GFN1-xTB (tight binding) gives ordered Si0.5Sn0.5 in Pmma a Voigt–Reuss–Hill shear modulus of 22.62 GPa and a modulus of elasticity (Hill average) of 61.29 GPa.
DFT (PBEsol) gives Sb4SeTe5 in C2/m a Voigt–Reuss–Hill shear modulus of 23.50 GPa, a modulus of elasticity (Hill average) of 58.28 GPa, a Poisson's ratio (Voigt–Reuss–Hill average) of 0.240, a polycrystalline P-wave velocity of 3.243 km/s, an isotropic aggregate VS of 1.897 km/s and a ΘD (elastic) of 200.2 K.
Experiment gives AlN (P63mc) a shear modulus of 130 GPa (polycrystal, ultrasonic) and a Poisson's ratio of 0.25 (ceramic, 298 K). Experiment gives AlN (hexagonal, P63mc) a Young's modulus of 308 GPa (ceramic). PET-OMAD-S+D3(BJ) (machine-learned potential) gives B1 AlN a Voigt–Reuss–Hill shear modulus of 236.6 GPa, a modulus of elasticity (Hill average) of 547.4 GPa, an elastic constant C11 of 480.1 GPa, an elastic constant C12 of 158.8 GPa, an elastic constant C44 of 306.7 GPa and a Poisson's ratio (Voigt–Reuss–Hill average) of 0.157.
SevenNet-0 (machine-learned potential) predicts that Nb4P4Se3S in C2 has a Voigt–Reuss–Hill shear modulus of 39.16 GPa, a modulus of elasticity (Hill average) of 105.4 GPa, a maximum zone-centre vibrational frequency of the computational cell of 413.4 1/cm, a ΔH_mix relative to NbPSe (Immm) and NbPS (Immm) of 5.635 meV/atom, a Poisson's ratio (Voigt–Reuss–Hill average) of 0.345 and a polycrystalline P-wave velocity of 5.292 km/s.
MACE-MPA-0 (machine-learned potential) predicts that Sc2ZnO4 in R3m has a Voigt–Reuss–Hill shear modulus of 57.02 GPa, a modulus of elasticity (Hill average) of 151.9 GPa, an elastic constant C11 of 248.0 GPa, an elastic constant C12 of 113.0 GPa, an elastic constant C13 of 104.9 GPa and an elastic constant C33 of 220.6 GPa.
MACE-MPA-0 (machine-learned potential) gives Mo2ZrN3 in Cmc21 a Voigt–Reuss–Hill shear modulus of 120.4 GPa, a modulus of elasticity (Hill average) of 316.3 GPa, a Poisson's ratio (Voigt–Reuss–Hill average) of 0.314, a polycrystalline P-wave velocity of 7.366 km/s, an isotropic aggregate VS of 3.837 km/s and a ΘD (elastic) of 574.6 K.
PET-MAD-S 1.6 (machine-learned potential) gives YSc5N6 in P2/m a Voigt–Reuss–Hill shear modulus of 155.0 GPa, a modulus of elasticity (Hill average) of 362.7 GPa, a Poisson's ratio (Voigt–Reuss–Hill average) of 0.170, a polycrystalline P-wave velocity of 9.156 km/s, an isotropic aggregate VS of 5.774 km/s and a ΘD (elastic) of 830.1 K.
MACE-MPA-0 (machine-learned potential) gives Li12Cl9IBr2 in C2/m a Voigt–Reuss–Hill shear modulus of 17.22 GPa, a modulus of elasticity (Hill average) of 43.48 GPa, a maximum zone-centre vibrational frequency of the computational cell of 410.5 1/cm and a ΔH_mix relative to Li4Cl3Br (R-3m) and Li4Cl3I (R-3m) of 0.046 meV/atom.